formula	space group	case	functional	result	measured
hexagonal GaN	-	-	r2SCAN	mean atomic volume 11 Å³/atom	volume = 11.52 Å³/atom (diffraction)
BaNb3Sn5	P6/mmm, no. 191	no spin	r2SCAN	mean atomic volume 25 Å³/atom	-
Ge6La2Y	Cmmm, no. 65	-	r2SCAN	heat of formation -0.7 eV atom⁻¹	-
B5Ti3Zn2	Cmcm, no. 63	-	PBE	net magnetic moment μ 0.0 μB per atom	-
half-Heusler ZrCoSb	F-43m	-	PBE	D_calc 7.97 g/cm³; cohesive energy per atom 5.39 eV atom⁻¹	-
Li2Mg2O9W2	P-3c1, no. 165	-	r2SCAN	heat of formation -2.6 eV atom⁻¹	-
AcLa2S4	I-42d, no. 122	-	r2SCAN	D_calc 6.03 g/cm³; decomposition energy (negative if stable) 46 meV per atom; cohesive energy per atom 5.77 eV atom⁻¹; electronic DOS g(EF) 0.88 per eV per atom	-
Pb2Pt	Fm-3m, no. 225	-	r2SCAN	calculated energy band gap 0.0 eV	-
AuLuO2	R-3m, no. 166	-	HSE06	calculated direct gap Eg^dir 3.51 eV	-
MnO3Rh	R3, no. 146	-	r2SCAN+U	maximum local moment m_max 3.84 Bohr magnetons; spontaneous magnetization 0.89 T; ferromagnetic stabilization energy relative to the lowest competing magnetic order 22.2 meV per magnetic atom	-
Cl6NiRu	P312, no. 149	-	r2SCAN+U	maximum local moment m_max 1.65 Bohr magnetons; spontaneous magnetization 0.00 T; ferromagnetic stabilization energy relative to the lowest competing magnetic order -14 meV per magnetic atom	-
S3Se3U2Zr	P-62m, no. 189	-	r2SCAN	heat of formation -1.6 eV atom⁻¹	-